DFT results

1. rock salt magnesium sulfide: PBE average volume per atom 17.9 Å³ per atom; vs measured: volume 17.61 Å³/atom (diffraction)
2. B2 ruthenium aluminide: r2SCAN+D3 average volume per atom 13.1 Å³ per atom; vs measured: volume 13.39 Å³/atom (diffraction)